| Formula | Space group | Case | Functional | Remark | Result | lab value |
|---|---|---|---|---|---|---|
| rhombohedral Ce1 O1 P1 Zn1 | No. 166 | - | MACE-MPA-0 (machine-learned potential) | - | E_form -1.90 eV/atom | - |
| orthorhombic CuGa2Te4 (copper gallium telluride) | No. 40 | - | DFT (LDA) | doubtful: it includes the strain energy of another functional's geometry | E_form -0.19 eV/atom | - |
| InAl3As3P | Amm2 | +4.5% shear strain between [100] and [001] | DFT-HSE06 | - | nearest-neighbor distance averaged over all atoms 2.447 Å; shortest In nearest-neighbour distance 2.553 Å; maximum first-shell In–neighbour separation r_max 2.583 Å | - |
| tetragonal Y4Ir3Au intermetallic | No. 123 | +3% [100] uniaxial strain | BLYP | - | average DOS within approximately ±0.2 eV of the Fermi level 0.480 states/eV per atom | - |
| hexagonal Gd6CoTe2 (gadolinium cobalt telluride) | No. 189 | -3% [0001] uniaxial strain | DFT-PBEsol | - | average transverse strain 0.792 % | - |
| Sc3Nb3Rh4In6 | Amm2 | - | DFT-r2SCAN | - | atomic volume 19.0 Å3/atom | - |
| orthorhombic C1 O2 | No. 62 | - | HSE06+D3 | - | effective mass of electrons 0.73 m_0 | - |
| orthorhombic LaLu3As4 (lanthanum lutetium arsenide) | No. 65 | - | DFT-r2SCAN | - | atomic volume 24.7 Å3/atom | - |
| rhombohedral Ti3FeTe6 (titanium iron telluride) | No. 148 | - | DFT-HSE06 | - | atomic volume 23.3 Å3/atom | - |
| trigonal Mg3 S1 Se2 | No. 156 | - | AM05 | - | effective mass of electrons 0.21 m_0 | - |
| Cu3Ge | Pm-3m | +0.75% shear strain between [001] and [110] | MS1 | - | average DOS within approximately ±0.2 eV of the Fermi level 0.300 states/eV per atom; average electron speed at the Fermi level 10.13 10⁵ m/s; energy relative to the unstrained structure 0.128 meV per atom; shear stress 0.500 GPa | - |
| rhombohedral Al3 As4 Ga5 N4 | No. 160 | - | PET-OMAD-S (machine-learned potential) | - | E_form -0.26 eV/atom | - |
| Sc2C | P-3m1 | - | PET-OMat-S (machine-learned potential) | - | incompressibility 71 GPa | - |
| tetragonal Ru2NiAl3 intermetallic | No. 123 | - | vdW-DF2 | - | average DOS within approximately ±0.2 eV of the Fermi level 0.539 states/eV per atom | - |
| tetragonal ordered YSe0.8S0.2 | No. 139 | - | PET-OMAD-S (machine-learned potential) | - | elastic stiffness c44 7.70 GPa; VRH Poisson's ratio 0.353 | - |
| CoAgInSb | P2/m | - | DFT-PBEsol | - | atomic volume 19.2 Å3/atom | - |
| hexagonal Ba2CuAgSb2 (barium copper silver antimonide) | No. 187 | +2% [11-20] uniaxial strain | DFT-PBEsol | - | atomic volume 29.6 Å3/atom | - |
| orthorhombic La3Pd4Ga4 intermetallic | No. 71 | - | DFT-HSE06 | - | E_form -0.95 eV/atom | - |
| Sr3Ca3Zn2 | Pmm2 | - | DFT-r2SCAN | - | computed band gap Eg 0.00 eV | - |
| trigonal Ba1 K2 Mn1 O8 V2 | No. 164 | - | LAK | - | total magnetic moment per atom 0.36 Bohr magnetons per atom | - |
| tetragonal Np2Rh2Zn intermetallic | No. 127 | - | DFT-HSE06 | - | computed band gap Eg 0.00 eV | - |
| cubic Laves phase UMn2 | - | - | DFT-PBEsol | doubtful | average DOS within approximately ±0.2 eV of the Fermi level 1.782 states/eV per atom; spin polarisation near the Fermi level 5.28 %; maximum atom-resolved spin moment 1.213 Bohr magnetons | - |
| cubic CoAl intermetallic | No. 198 | - | EAM (force field) | - | atomic volume 14.0 Å3/atom | - |
| orthorhombic ZrTi5AlAs2 (zirconium titanium aluminum arsenide) | No. 38 | - | DFT (LDA) | - | average DOS within approximately ±0.2 eV of the Fermi level 0.459 states/eV per atom | - |
| tetragonal MoSe2 (molybdenum selenide) | No. 136 | - | DFT-PBEsol | - | atomic volume 20.8 Å3/atom | - |
| alpha-Ti | - | +2.25% shear deformation between [0001] and [11-20] | DFT (LDA) | doubtful: the average over energy may be far from the value at the Fermi level itself, and can even change the other way | average DOS within approximately ±0.2 eV of the Fermi level 1.221 states/eV per atom | - |
| monoclinic Ag1 H1 Se1 | No. 9 | - | B3PW91 | - | computed band gap Eg 1.89 eV | - |
| hexagonal Zr4GaPbC2 (zirconium gallium lead carbide) | No. 187 | - | DFT-r2SCAN | - | average DOS within approximately ±0.2 eV of the Fermi level 0.284 states/eV per atom | - |
| D019 Ti3Al | - | +2.4% isotropic strain within the (10-10) plane | HISS | - | atomic volume 16.8 Å3/atom | unstrained Ti3Al (P63/mmc): volume 16.72 Å³/atom (300 K, diffraction) |
| Bi2Se3 | P-421c | - | mTASK | - | computed direct band gap 1.860 eV | Bi2Se3 (rhombohedral alpha, R-3m): band gap 0.35 eV |
| tetragonal TaRh2Al5 intermetallic | No. 139 | - | PET-OMat-S (machine-learned potential) | - | Hill shear modulus 78.50 GPa; polycrystalline Young's modulus (Hill) 198.9 GPa; elastic stiffness c11 229.5 GPa; elastic stiffness c12 105.1 GPa; elastic stiffness c13 103.7 GPa; elastic stiffness c33 200.0 GPa | - |
| tetragonal ordered BeS0.5Te0.5 | No. 122 | - | DFT-PBEsol | - | Debye temperature ΘD from the average sound velocity 446.0 K | - |